formula, symmetry, case, theory, remark, result, expt.
TaWN, "P3m1, trigonal", 3:3 superlattice, LDA, -, density of states within about 0.4 eV of the Fermi level 0.502 states/eV per atom, -
VWGe2Si2, "Cmmm, orthorhombic", -, PBEsol, -, density of states within about 0.4 eV of the Fermi level 0.344 states/eV per atom, -
TaVNb2As2P2, "Pmn21, orthorhombic", 2:2 superlattice, PBE, -, density of states within about 0.4 eV of the Fermi level 0.346 states/eV per atom, -
bcc vanadium, -, -, revPBE, -, "density of states within about 0.4 eV of the Fermi level 1.573 states/eV per atom; Drude plasma energy (mean over directions) 8.396 eV; resistivity times mean free path, ρλ (mean over directions) 3.378 10⁻¹⁶ Ω m²", "plasma energy 4.92 eV (from infrared Drude fit, optical)"
Au3CuSb4, "P2/m, monoclinic", -, r2SCAN, -, density of states within about 0.4 eV of the Fermi level 0.411 states/eV per atom, -
PbSiSnGe, "Pm, monoclinic", 2:2 superlattice, PBE+D3(BJ), -, density of states within about 0.4 eV of the Fermi level 0.189 states/eV per atom, -
Cd2ZnN2, "I4/mmm, tetragonal", -, PBE, -, density of states within about 0.4 eV of the Fermi level 0.090 states/eV per atom, -
ordered Zr0.5Ti0.5, "P-3m1, trigonal", 2:2 superlattice, PBE, -, density of states within about 0.4 eV of the Fermi level 1.183 states/eV per atom, -
molybdenum, -, -, PBEsol, -, "density of states within about 0.4 eV of the Fermi level 0.643 states/eV per atom; Drude plasma energy (mean over directions) 8.841 eV; resistivity times mean free path, ρλ (mean over directions) 5.863 10⁻¹⁶ Ω m²", "plasma energy 5.78 eV (from infrared Drude fit, optical); Mo (Im-3m): product of resistivity and mean free path 7.7 10⁻¹⁶ Ω m² (film, 295 K, by Fuchs' model, Fuchs-Sondheimer fit of resistivity against thickness)"
FePtNi2, Pmm2, -, LAK, -, density of states within about 0.4 eV of the Fermi level 0.538 states/eV per atom; spin polarisation near the Fermi level -60.09 %; largest spin moment on one atom 3.396 μB, -
MnNi3Al2Zn2, P4mm, 2 + 2 superlattice, r2SCAN, -, density of states within about 0.4 eV of the Fermi level 0.451 states/eV per atom; spin polarisation near the Fermi level -9.66 %; largest spin moment on one atom 3.110 μB, -
TaNbMo2S8, Pm, 2 + 2 superlattice, LDA, -, density of states within about 0.4 eV of the Fermi level 0.526 states/eV per atom, -
HfTiBC, Pc, 2 + 2 superlattice, r2SCAN+rVV10, -, density of states within about 0.4 eV of the Fermi level 0.283 states/eV per atom, -
Ti4CoNiCu2, "P4mm, tetragonal", 1:1 superlattice, PBEsol, -, density of states within about 0.4 eV of the Fermi level 0.980 states/eV per atom; spin polarisation near the Fermi level -15.85 %; largest spin moment on one atom 0.931 μB, -
molybdenum mononitride, "P63/mmc, hexagonal", -, vdW-DF, -, density of states within about 0.4 eV of the Fermi level 0.394 states/eV per atom, -
cobalt, "Fm-3m, cubic", -, PBE, -, "density of states within about 0.4 eV of the Fermi level 1.141 states/eV per atom; spin polarisation near the Fermi level -69.38 %; largest spin moment on one atom 1.680 μB; Drude plasma energy (mean over directions) 7.444 eV; resistivity times mean free path, ρλ (mean over directions) 4.582 10⁻¹⁶ Ω m²", "Co (P63/mmc): plasma energy 3.97 eV (Drude fit by eye to infrared optical constants), product of resistivity and mean free path 12.2 10⁻¹⁶ Ω m² (film, by Fuchs' model, Fuchs-Sondheimer fit of resistivity against thickness); Co (cubic close-packed (fcc), nanocrystalline, Fm-3m): ordered moment 1.8 μB (film, 21.6 nm, for Co, 300 K, SQUID magnetometry)"
BiRuO3, R3c, -, PBE, "doubtful: the average over energy may be far from the value at the Fermi level itself, and can even change the other way", density of states within about 0.4 eV of the Fermi level 0.578 states/eV per atom, -
platinum, -, -, MS2, -, "density of states within about 0.4 eV of the Fermi level 1.444 states/eV per atom; Drude plasma energy (mean over directions) 9.023 eV; resistivity times mean free path, ρλ (mean over directions) 3.488 10⁻¹⁶ Ω m²", plasma energy 5.15 eV (Drude fit by eye to infrared optical constants)
ZrNbTi2Ge4, "Pmmm, orthorhombic", 1:1 superlattice, rSCAN, -, density of states within about 0.4 eV of the Fermi level 0.489 states/eV per atom, -
FeRuSiP, "Pm, monoclinic", 1:1 superlattice, PBE, -, density of states within about 0.4 eV of the Fermi level 0.574 states/eV per atom; spin polarisation near the Fermi level -16.69 %; largest spin moment on one atom 0.710 μB, -
ZrTaSi2, "Pmn21, orthorhombic", -, PBEsol, -, density of states within about 0.4 eV of the Fermi level 0.443 states/eV per atom, -
PtPdTe2SeS, "Pm, monoclinic", 1:1 superlattice, PBE+D3(BJ), -, density of states within about 0.4 eV of the Fermi level 0.369 states/eV per atom, -
YNiIr, Imma, 1 + 1 superlattice, PBE, -, density of states within about 0.4 eV of the Fermi level 0.822 states/eV per atom, -
ordered Hf0.5Zr0.5H2, "R-3m, rhombohedral", -, r2SCAN+SOC, -, density of states within about 0.4 eV of the Fermi level 0.255 states/eV per atom, -
MnCoPt3Ni3, "Pmm2, orthorhombic", 1:1 superlattice, r2SCAN, -, density of states within about 0.4 eV of the Fermi level 0.697 states/eV per atom; spin polarisation near the Fermi level -42.07 %; largest spin moment on one atom 3.847 μB, -
MnFe2Ni, "Pmmm, orthorhombic", -, MS2, -, density of states within about 0.4 eV of the Fermi level 0.632 states/eV per atom; spin polarisation near the Fermi level 11.55 %; largest spin moment on one atom 3.344 μB, -
iridium, -, -, PBE, doubtful, density of states within about 0.4 eV of the Fermi level 1.002 states/eV per atom, -
ThBi3, "Pm-3m, cubic", -, LDA, -, density of states within about 0.4 eV of the Fermi level 0.531 states/eV per atom, -
Ga2Al2SiCO2, "P3m1, trigonal", 2:2 superlattice, TPSS, -, density of states within about 0.4 eV of the Fermi level 0.238 states/eV per atom, -
Cu2NiSn, "Cmcm, orthorhombic", -, r2SCAN, -, density of states within about 0.4 eV of the Fermi level 0.430 states/eV per atom, -
NiAgCu2, P4/mmm, -, r2SCAN, doubtful, density of states within about 0.4 eV of the Fermi level 0.535 states/eV per atom, -
VGeO4, "Cmmm, orthorhombic", 1:1 superlattice, PBEsol, doubtful, density of states within about 0.4 eV of the Fermi level 0.395 states/eV per atom; spin polarisation near the Fermi level 80.29 %, -